DFT results

Formula & Space group & Case & experiment & Method & Remark & Result \\
\hline
cadmium selenite & Pnma, #62 & - & - & r2SCAN & - & theoretical density 5.84 g/cm³; energy relative to competing phases -57 meV/atom; cohesive energy per atom 3.54 eV/atom \\
Ni3CoMn4Te4 & P-43m & - & - & PBE & - & maximum atomic magnetic moment μ_max 3.83 μB; spontaneous magnetization 1.04 T; spin polarization ratio at the Fermi energy (absolute value) 84 %; energy gain of the FM state over the most stable alternative spin configuration 9.7 meV per magnetic atom \\
magnesium gold phosphide MgAuP & Pnma, #62 & - & - & r2SCAN & - & magnetization M 0.00 μB per atom \\
Cs3NiCl5 & I4/mcm & - & - & PBE & - & theoretical density 3.20 g/cm³; energy relative to competing phases 33 meV/atom; cohesive energy per atom 3.12 eV/atom \\
manganese platinum oxide MnPtO₃ & Pnma, #62 & - & - & r²SCAN+rVV10 & - & maximum atomic magnetic moment μ_max 3.99 μB; spontaneous magnetization 0.00 T; energy gain of the FM state over the most stable alternative spin configuration -43 meV per magnetic atom \\
lutetium orthovanadate & P4/nbm, #125 & - & LuVO4 (I41/amd): volume = 12.80 Å³/atom (298 K, diffraction) & r2SCAN & - & cell volume per atom 11.2 Å³ per atom \\
Rh3In11 & Pm & - & - & r2SCAN & - & theoretical density 7.78 g/cm³; cohesive energy per atom 3.35 eV/atom; density of states at the Fermi level 0.32 per eV per atom \\
Pt-Cd compound PtCd & P4/mmm, #123 & - & - & the RPA on formation and cohesion (on PBEsol's orbitals) & - & ΔE_f^RPA -0.39 eV/atom \\
shandite-type Tl₂Ni₃S₂ & - & - & - & r2SCAN & - & cell volume per atom 17.2 Å³ per atom \\
Nb4SiN2S & P-6m2 & - & - & r²SCAN+rVV10 & - & cell volume per atom 13.5 Å³ per atom \\
cesium manganese chloride Cs₃MnCl₅ & I4/mcm, #140 & - & density = 3.35 g/cm³ (Cs3CoCl5 type, directly measured) & r²SCAN+U+rVV10 & - & theoretical density 3.44 g/cm³; energy relative to competing phases 18 meV/atom \\
Cu₅O₈Se₂Cl₂ & P1̄, #2 & - & - & r²SCAN+rVV10 & - & magnetization M 0.00 μB per atom \\
trinickel aluminide & P6₃/mmc, #194 & - & Ni3Al (L12, Pm-3m): saturation moment per atom = 0.0575 μB & r2SCAN & the magnetic order is undecided & magnetization M 0.00 μB per atom \\
rock-salt niobium carbide & Fm3̄m, #225 & - & bulk modulus = 300 GPa (ultrasonic) & PBE & - & incompressibility 302 GPa \\
Mn2V2O7 & C2/m & - & Mn2V2O7 (thortveitite type, C2/m): density = 3.79 g/cm³ (pycnometry) & r2SCAN & - & theoretical density 2.19 g/cm³; energy relative to competing phases 79 meV/atom; cohesive energy per atom 5.59 eV/atom \\
Ba₂OS & Pnma, #62 & - & - & r2SCAN & - & magnetization M 0.00 μB per atom \\
β-gallium oxyhydroxide & - & - & GaO(OH) (Pnma): band gap = 5.27 eV (film) & HSE06 & - & computed minimum direct energy gap 4.95 eV \\
mullite-type Al₄Bi₂O₉ & - & - & - & r2SCAN & - & computed minimum direct energy gap 3.31 eV \\
YCo2 & P6/mmm & - & - & r2SCAN & - & theoretical density 6.51 g/cm³; energy relative to competing phases 23 meV/atom; cohesive energy per atom 4.64 eV/atom; density of states at the Fermi level 0.26 per eV per atom \\
low-temperature phase manganese bismuth & - & - & density = 9040 kg/m³ (NiAs type) & r2SCAN & - & theoretical density 9.01 g/cm³; energy relative to competing phases -45 meV/atom; cohesive energy per atom 2.80 eV/atom; density of states at the Fermi level 0.38 per eV per atom \\
iron vanadium oxide Fe₃VO₇ & R3m, #160 & - & - & r²SCAN+U & - & cell volume per atom 12.4 Å³ per atom \\
tantalum oxynitride & P2₁/m, #11 & compare: structure & TaON (P21/c): volume = 10.76 Å³/atom (diffraction) & PBEsol & - & V_0 (PBEsol) 10.67 Å³ per atom; PBEsol formation energy -1.968 eV/atom \\
LiCrS2 & P-3m1 & - & - & HSE06 & - & HSE06 band gap reduction on ferromagnetic spin alignment 0.26 eV; HSE06 band gap in the ferromagnetic state 2.19 eV \\
lithium uranium nitride Li₆UN₄ & P4̄2m, #111 & spin-unpolarized & - & PBE & - & computed minimum direct energy gap 0.76 eV \\